crystal & space group & system & measured & method & remark & result \\
\hline
SnPtS4 & P-3m1 & - & - & PET-OMAD-S+D3(BJ) (machine-learned potential) & doubtful: it relaxed to a cell whose proportions differ from the given one's by over 8% & heat of formation -0.56 eV/atom \\
Ti3Cr3Al2C4 & P-3m1 & - & - & SevenNet-l3i5 (machine-learned potential) & - & cell volume per atom 11.6 Å^3/atom \\
VW$_{4}$N$_{5}$ & I4/m & at 4.5 GPa & - & PBEsol & doubtful & total magnetic moment per atom 0.21 μ_B/atom \\
rock-salt KBr & - & - & - & r²SCAN & - & hole effective mass m$_{h}$* harmonically averaged over directions 1.397 m_0 \\
SiO$_{2}$ & C2/c & -0.8% [001] uniaxial strain & unstrained SiO2 (P42/mnm): optical gap = 8.75 eV (single crystal, 290 K, optical absorption threshold) & HSE06@PBE & - & calculated direct band gap 7.534 eV \\
Al$_{2}$W & Cmmm & - & - & PBEsol & - & cell volume per atom 15.0 Å^3/atom \\
RuW & P4/mmm & - & - & PBE & - & density 15.77 g/cm³; mean nearest-neighbour (NN) spacing 2.757 angstrom; lattice constant a 2.791 angstrom; lattice parameter c 3.851 angstrom; mean W-site bond distance (CN = 14) 2.923 angstrom \\
double perovskite FeCrLa$_{2}$O$_{6}$ & R-3 & -1% [0001] uniaxial strain & - & PBE & not the ground state & lattice constant a 5.624 angstrom; lattice parameter c 13.26 angstrom; density 6.604 g/cm³; mean nearest-neighbour (NN) spacing 2.073 angstrom; shortest center-to-vertex distance in the Fe coordination polyhedron 2.026 angstrom; maximum first-shell bond length around iron 2.026 angstrom \\
PtSiCSn & P3m1 & - & - & r²SCAN+rVV10 & - & calculated band gap E$_{g}$ 0.00 eV \\
zinc-blende InP & F-43m & -3% uniaxial strain along [110] & unstrained InP (zinc blende, F-43m): highest zone-centre phonon = 302 cm⁻¹ (confocal micro-Raman) & PBE+D3(BJ) & without LO-TO splitting & top zone-centre optical mode 305 cm^-1 \\
Zn$_{2}$CaSb$_{2}$ & P-3m1 & - & - & TPSS & doubtful: it includes the strain energy of another functional's geometry & heat of formation -0.43 eV/atom \\
Bi$_{2}$SnZn & R3m & - & - & PET-OMat-S (machine-learned potential) & - & heat of formation 0.11 eV/atom \\
Ga$_{3}$PBiSb & Imm2 & - & - & PBE & - & calculated band gap E$_{g}$ 0.00 eV \\
Al$_{2}$GeSiO$_{7}$ & Cm & - & - & PBE & - & calculated direct band gap 3.743 eV \\
ordered Ga$_{0.75}$Al$_{0.25}$Sb & Fmm2 & - & - & HSE06@PBE & - & calculated band gap E$_{g}$ 1.05 eV \\
LuYSc$_{2}$O$_{6}$ & Pm & - & - & r²SCAN & - & calculated direct band gap 3.781 eV \\
chalcopyrite GaCuTe$_{2}$ & - & +1.6% biaxial (001) strain at constant perpendicular cell length & - & PBE & - & frequency of the lowest Γ-point optical mode (negative values denote imaginary frequencies) 57.58 cm^-1 \\
MoWS$_{3}$Se & - & 2D slab, uniaxial strain ε$_{yy}$ = +1.6%, y in-plane and ⊥ shortest lattice vector & - & PBE0@PBE & - & calculated band gap E$_{g}$ 2.76 eV \\
Ga5AlN6 & P31m & +1.5% biaxial strain in the (0001) plane & - & r²SCAN & - & ε$_{s}$ 9.9 \\
AlB$_{3}$As$_{4}$ & P-6m2 & - & - & PBE+D3(BJ) & - & electron band mass 0.31 m_0 \\
trigonal kalsilite (AlKSiO$_{4}$) & - & (0001) biaxial strain, ε = -1% & unstrained AlKSiO4 (P31c): volume = 14.32 Å³/atom (diffraction) & PET-OMat-S (machine-learned potential) & - & cell volume per atom 14.7 Å^3/atom \\
NiPtMnFe & P2/m & - & - & PBEsol & not the ground state & density of states within about 0.2 eV of the Fermi energy 1.346 states/eV per atom; average Fermi velocity 2.534 10⁵ m/s; maximum atom-resolved spin moment 2.402 Bohr magnetons \\
AlInAsP & Pmm2 & - & - & PBE+D3(BJ) & - & G$_{H}$ 35.31 GPa; aggregate Young's modulus Y (VRH) 90.53 GPa; Poisson's ratio ν$_{H}$ in the Hill approximation 0.282; Vickers hardness (empirical model) 5.332 GPa; longitudinal sound velocity v$_{l}$ (polycrystalline) 5.228 km s⁻¹ \\
hexagonal delafossite ScCuO$_{2}$ & - & - & ScCuO2 (3-layer polytype, R-3m): optical gap = 3.88 eV (powder, UV-vis absorption spectra) & HSE06 & - & calculated direct band gap 3.858 eV \\